Simulation summary

Within PBE, Mn2HgSn [Pmmm] (remark: not the ground state) is found to have a cell volume per atom of 18 A^3/atom.

Within PBEsol, VNbSiN [R3m] (at 3 GPa) is found to have a cell volume per atom of 12 A^3/atom.

Hf2TiNb2N5 [Immm] was studied in MACE-MPA-0 (machine-learned potential), where its cell volume per atom equals 11 A^3/atom.

MgZnTe2 [R3m] was studied in r²SCAN, where its cell volume per atom equals 31 A^3/atom.

Within MACE-MPA-0 (machine-learned potential), LaYAl2O6 [R32] is found to have a cell volume per atom of 11 A^3/atom.

BaSrZrSnO6 [F-43m] was studied in SevenNet-0 (machine-learned potential), where its cell volume per atom equals 15 A^3/atom.

Within MACE-MPA-0 (machine-learned potential), MnNbO4 [Cmmm] (remark: not the ground state) is found to have a cell volume per atom of 12 A^3/atom.

Within PBEsol, marcasite-type RuP2 is found to have a cell volume per atom of 14 A^3/atom. Experiment gives it a volume of 14.42 Å³/atom (diffraction).